Calculated properties

Zr3S5Te (space group P3m1) (ε = +3% along [11-20], all other strain components zero) was studied in r2SCAN+D3(BJ), where its density of states within about 0.2 eV of the Fermi level equals 0.188 states/eV per atom, its energy relative to the unstrained cell equals 8.210 meV/atom and its uniaxial stress, positive in tension equals 3.539 GPa.
Sn2Ge2S3Se (space group Cm) (biaxially strained by -2% in the (001) plane) was studied in DFT-HSE06, where its computed band gap equals 0.0 eV.
ThCr2Si2-type BaRu2As2 (space group I4/mmm) was studied in DFT-r2SCAN, where its lattice constant a equals 4.162 Å, its lattice constant c equals 12.40 Å, its density equals 7.563 g/cm³ and its mean distance to the nearest neighbour equals 2.631 Å. In the lab, it shows a = 4.152, c = 12.25 Å (ThCr2Si2-type tetragonal, 300 K, powder XRD).
aluminum antimonide (space group F-43m) (under 1 GPa) was studied in DFT-r2SCAN, where its lattice constant a equals 6.148 Å, its density equals 4.251 g/cm³, its mean distance to the nearest neighbour equals 2.662 Å, its shortest distance from Al to its first shell of neighbours equals 2.662 Å, its longest distance from Al to its first shell of neighbours equals 2.662 Å and its change in volume equals -1.707 %. Experiment gives AlSb (F-43m) at ambient pressure a = 6.14 Å (300 K) and a density of 4.26 g/cm³ (300 K).
CdSiBi2 (space group I-42d) (-1% uniaxial strain along [100]) was studied in DFT-PBEsol, where its energy relative to the unstrained cell equals 0.317 meV/atom and its uniaxial stress, positive in tension equals -0.304 GPa.
BaAg2MoS4 (space group I222) was studied in DFT-r2SCAN (remark: not the ground state), where its density equals 4.905 g/cm³, its mean distance to the nearest neighbour equals 2.468 Å, its lattice constant a equals 6.673 Å, its lattice constant b equals 7.195 Å, its lattice constant c equals 8.141 Å and its mean distance from the Mo site to its 4 nearest neighbours equals 2.303 Å.
Within SCAN0, wurtzite beryllium sulfide (+1.5% biaxial strain in (11-20), no Poisson relaxation) is found to have a computed smallest direct gap of 7.275 eV, an energy relative to the unstrained cell of 5.109 meV/atom and a mean in-plane stress, positive in tension of 3.699 GPa.
Nb2W5 (space group R-3m) was studied in DFT-HSE06, where its volume equals 16 Å³ per atom.